First-principles data

Crystal & Symmetry & System & measured & Theory & Result \\
\hline
HgSe$_{2}$ & P3$_{1}$21 & temperature: 600, bands: hse06, carriers: electrons, doping: 19 & - & AMSET without the carriers' screening of phonons (r²SCAN's bands fitted to HSE06's, with spin-orbit coupling) & S (AMSET, n$_{e}$ = 10¹⁹ cm⁻³, T = 600 K) -488 μV K⁻¹; AMSET power factor at 600 K and optimal electron doping 15.0 μW/(cm K²); peak n-type thermoelectric power factor S²σ at 600 K along the most favorable axis, from AMSET 17.9 μW/(cm K²); best-to-worst-axis S²σ ratio at 600 K from AMSET, at the electron concentration that maximizes the best-axis S²σ 1.9; peak dimensionless figure of merit for electron carriers at 600 K with an assumed phonon thermal conductivity κ$_{ph}$ 0.64 \\
OsRu$_{3}$Ba$_{11}$KH$_{24}$O$_{3}$F & Pm & - & - & Meep, on r²SCAN with the gap of HSE06 & wire grid polarizer contrast ratio at 193 nm 43.8 dB; wire-grid polarizer transmittance at 193 nm 27 % \\
Al$_{2}$Ga$_{2}$Li$_{5}$ & P$\bar{3}$m1 & spin-orbit: if heavy & - & phonons alone in r²SCAN, at 300 K & phonon contribution to the electrical resistivity at 300 K at the r2SCAN level, with any spin-orbit coupling (SOC) correction included 11.65 μΩ·cm; conduction-electron mean free path at 300 K calculated with r2SCAN plus any correction for spin-orbit interaction 20.2 nm \\
ZnCd$_{2}$MgAs$_{4}$ & P2$_{1}$ & - & - & DFT-r2SCAN & elastic shear modulus 30 GPa; elastic modulus 76 GPa \\
Cu$_{2}$La$_{3}$O$_{6}$ & I4/mmm & - & - & DFT-r2SCAN & reflectivity difference ΔR between polarisations at λ = 633 nm 10 points; average interband ε$_{2}$ from 800 to 2500 nm 0.0; ⟨σ$_{abs}$⟩/V over the 700–1350 nm band for a small sphere in H₂O 17.8 μm² per μm³; ⟨σ$_{abs}$⟩/V over the 400–700 nm band for a small sphere in H₂O 5.1 μm² per μm³ \\
Sc$_{2}$LuLaO$_{6}$ & Pmc2$_{1}$ & - & - & DFT-r2SCAN & ΔE$_{f}$ -3.81 eV atom⁻¹ \\
Hf$_{2}$TeO$_{6}$ & P2$_{1}$/c & start: r²SCAN & - & G0W0@r²SCAN & lowest direct E$_{g}$^QP (G0W0 from r2SCAN) 5.15 eV; smallest vertical gap minus band gap by single-shot GW on r2SCAN orbitals 0.16 eV \\
BeMoO4 & I-4 & - & - & r²SCAN+U & net magnetic moment μ 0.00 μB/atom \\
Si4B30As4P & P-1 & - & - & DFT-HSE06 & calculated electronic band gap 3.16 eV \\
LaZn2NbN4 & P3121 & - & - & DFT-HSE06 & calculated direct band gap 3.28 eV; bandgap calculated with spin–orbit coupling (SOC) 2.92 eV \\
Al$_{2}$BeSiN$_{4}$ & I$\bar{4}$ & temperature: 300, grain: 20 & - & Boltzmann equation in r²SCAN+rVV10 & average κ$_{L}$ at 300 K (BTE, r2SCAN) 137.99 W m⁻¹ K⁻¹; minimum over directions of the lattice thermal conductivity κ$_{l}$ at 300 K from r2SCAN Boltzmann transport 129.92 W m⁻¹ K⁻¹; ratio of maximum to minimum directional lattice thermal conductivity at 300 K from the Boltzmann transport equation with the r2SCAN functional 1.09; average relative linewidth ⟨Γ/ω⟩ at 300 K from the r2SCAN phonon Boltzmann equation 0.20 %; coherence fraction κ$_{C}$/(κ$_{P}$ + κ$_{C}$) at 300 K from r2SCAN BTE calculations 0.08 %; average κ$_{lat}$ (r2SCAN+vdW, 300 K, grain size 20 nm) 20.8 W m⁻¹ K⁻¹ \\
Sr$_{3}$Ba$_{2}$Ge$_{2}$N$_{6}$ & C2/c & - & - & Meep, on r²SCAN with the gap of HSE06 & wire grid polarizer contrast ratio at 193 nm 49.2 dB; wire-grid polarizer transmittance at 193 nm 27 % \\
AlZn$_{2}$CuSe$_{4}$ & I$\bar{4}$2m & - & - & DFT-r2SCAN & crystallographic density D$_{x}$ 5.04 g/cc; energy relative to competing phases -1 meV/atom; cohesive energy of the solid 3.37 eV atom⁻¹ \\
BeSiP$_{2}$ & I$\bar{4}$2d & - & - & TASK & calculated difference between the minimum direct gap and the fundamental gap with the TASK functional 0.01 eV \\
HfTaAu & P4/nmm & (001) surface & - & DFT-r2SCAN & specific surface energy 1.65 J m⁻² \\
In$_{6}$Cu$_{3}$TlSiTe$_{13}$ & P1 & - & - & r²SCAN+rVV10 & crystallographic density D$_{x}$ 5.85 g/cc; cohesive energy of the solid 3.15 eV atom⁻¹ \\
Pt$_{18}$Pd$_{15}$CdSe$_{30}$ & P$\bar{4}$3m & - & - & DFT-r2SCAN & crystallographic density D$_{x}$ 10.16 g/cc; energy relative to competing phases 68 meV/atom; cohesive energy of the solid 4.08 eV atom⁻¹; electronic density of states at the Fermi level N(E$_{F}$) 0.43 per eV per atom \\
Ru2HfSi & Fm-3m & (110) surface & - & DFT-r2SCAN & E$_{vac}$ − E$_{F}$ 4.18 eV \\
barium metaniobate & Pbcn & - & BaNb2O6 (C2221): band gap 3.77 eV (powder, diffuse reflectance), band gap 3.84 eV (powder, diffuse reflectance) & DFT-HSE06 & calculated direct band gap 5.10 eV; bandgap calculated with spin–orbit coupling (SOC) 5.09 eV \\
AlFeK$_{2}$O$_{4}$ & I$\bar{4}$ & - & - & r²SCAN+U & V/N 15.1 Å^3/atom \\
Mg$_{8}$O & F$\bar{4}$3m & - & - & r²SCAN+rVV10 & net magnetic moment μ 0.00 μB/atom \\
NaSr2LuSi2O8 & P21/c & - & - & DFT-r2SCAN & calculated electronic band gap 5.12 eV \\
zinc monoxide & F$\bar{4}$3m & temperature: 300 & ZnO (wurtzite, P63mc): thermal conductivity 0.54 W/(cm K) (approximate value) & Boltzmann equation in r²SCAN & average κ$_{L}$ (r2SCAN, 300 K) 52.9 W m⁻¹ K⁻¹; minimum over directions of the lattice thermal conductivity κ$_{l}$ at 300 K from r2SCAN Boltzmann transport 52.95 W m⁻¹ K⁻¹; ratio of maximum to minimum directional lattice thermal conductivity at 300 K from the Boltzmann transport equation with the r2SCAN functional 1.00; average relative linewidth ⟨Γ/ω⟩ at 300 K from the r2SCAN phonon Boltzmann equation 0.72 %; coherence fraction κ$_{C}$/(κ$_{P}$ + κ$_{C}$) at 300 K from r2SCAN BTE calculations 0.50 % \\
SnPt$_{2}$O$_{6}$ & Pm & temperature: 300 & - & DFT-HSE06 & c-axis lattice thermal conductivity at 300 K from the Boltzmann transport equation with HSE06 8.00 W m⁻¹ K⁻¹ \\
VCrO$_{2}$ClF & I4/m & - & - & r²SCAN+U & elastic shear modulus 34 GPa; elastic modulus 85 GPa \\
VNbCu$_{2}$Li$_{4}$S$_{8}$ & P$\bar{4}$m2 & - & - & DFT-HSE06 & crystallographic density D$_{x}$ 2.32 g/cc; energy relative to competing phases 27 meV/atom \\
Hf$_{3}$SiO$_{8}$ & P$\bar{4}$3m & - & - & an optimally tuned hybrid with spin-orbit coupling & calculated electronic band gap 6.75 eV \\
thallous chloride & Cmmm & - & TlCl (CsCl type, Pm-3m): formation enthalpy -204 kJ/mol & DFT-r2SCAN & ΔE$_{f}$ -1.17 eV atom⁻¹ \\
VTiHfO$_{6}$ & P4$_{2}$nm & - & - & r²SCAN+U & calculated electronic band gap 1.26 eV \\
scandium digermanide(1 3 1) slab & Cmcm & - & - & DFT-r2SCAN & E$_{vac}$ − E$_{F}$ 4.05 eV \\
SnMgScLi$_{2}$Sb & P3m1 & - & - & DFT-HSE06 & V/N 20.9 Å^3/atom \\
diarsenic trisulfide & R3c & temperature: 600, bands: hse06, doping: 21 & - & Boltzmann transport at a constant relaxation time (r²SCAN's bands fitted to HSE06's, with spin-orbit coupling) & peak thermoelectric power factor (PF) for holes at 600 K with a constant relaxation time of 10 fs 8.6 μW/(cm K²); doping-optimized p-type power factor along the most favorable axis at 600 K for a 10 fs scattering time 12.4 μW/(cm K²); thermoelectric power factor (PF) anisotropy ratio, best/worst axis, with hole doping optimised for the best axis (T = 600 K) 1.9 \\